DFT results

crystal  space group  case  experiment  functional  result
NiCo$_{5}$Al$_{4}$  No. 123  at 5 GPa  -  DFT-PBEsol  density of states within about 0.2 eV of the Fermi level 0.643 states/eV per atom; spin polarisation near the Fermi level -46.36 %; largest spin moment on one atom 0.869 μB
YNiSb  No. 216  -  -  r²SCANh  computed band gap 0.69 eV
BaCdO$_{2}$  No. 123  -  BaCdO2 (Pnma): volume = 16.86 Å³/atom (diffraction)  DFT-r2SCAN  volume 17.5 Å³/atom
Co$_{2}$NiIn$_{3}$  No. 139  I4/mmm order with 56% unlike pairs  -  DFT-r2SCAN  magnetic moment 0.36 μB/atom